DFT results

At the PBE+D3(BJ) level, Br at the S position (BrS) (next to 3 Sb) in a sheet of Bi₂Sb₂S₃Te₃ (1 out of 6) shows a work function Φ of 4.4 eV.

According to GGA-PBE, In substituting for Sn in a sheet of SnO (25% In) has a work function Φ of 4.5 eV.

According to PW91, the WC-type niobium nitride(11-20) surface (8.8 Å thick film) has a work function Φ of 4.1 eV. Experiment gives NbN (phase not stated) a work function of 3.92 eV.

At the GGA-PBEsol level, the (110) facet of FeCoNi₂ intermetallic in P4mm, tetragonal (3.5 Å thick film) shows a work function Φ of 4.8 eV.

According to optB86b-vdW, the (010) surface of TiGe2 in Immm (7.0 Å film) has a work function Φ of 4.4 eV.

According to GGA-PBEsol, the (100) facet of SrAl₄ intermetallic in I4/mmm, tetragonal (6.6 Å thick film) has a work function Φ of 3.9 eV. When SrAl4 (body-centred tetragonal, I4/mmm) is measured, the work function is 3.05 eV (film, (001) face, UPS secondary electron cutoff).

At the rev-vdW-DF2 level, a 2D form of HfSTe in P3m1, trigonal (1L nanosheet) (remark: doubtful) shows a work function Φ of 4.2 eV.

According to optB86b-vdW, a sheet of YCI has a work function Φ of 4.6 eV.

At the r²SCAN level, the (001) facet of tantalum niobium germanide (Ta₂NbGe₆) in C222, orthorhombic (6.8 Å thick film) shows a work function Φ of 4.4 eV.

According to GGA-PBEsol, the (11-20) facet of cerium nickel silicide (Ce₂NiSi₃) in P-6m2, hexagonal (6.0 Å thick film) has a work function Φ of 3.7 eV.

According to PBE+D3(BJ), a 2D form of lanthanum diiodide in I4/mmm, tetragonal (1L nanosheet) has a work function Φ of 3.8 eV.

At the HSE level, a thin (11-20)-oriented layer of ScBC (about 7 Å thick, with lithium in place of the outermost scandium) shows a work function Φ of 3.5 eV.

At the GGA-PBEsol level, the (110) surface of LaPtGe in I41md (6.1 Å film) shows a work function Φ of 3.5 eV.

At the r²SCAN level, a sheet of NbWSe4 shows a work function Φ of 5.5 eV.

At the HSE level, a sheet of GeBiSbTe4 in R3m (2 layers) (remark: doubtful: the step to a band edge, which was taken from another method's bands, may not hold here) shows a work function Φ of 5.5 eV.

At the r²SCAN level, the (100) surface of gamma-P3N5 in Imm2 (6.5 Å film) shows a work function Φ of 6.8 eV.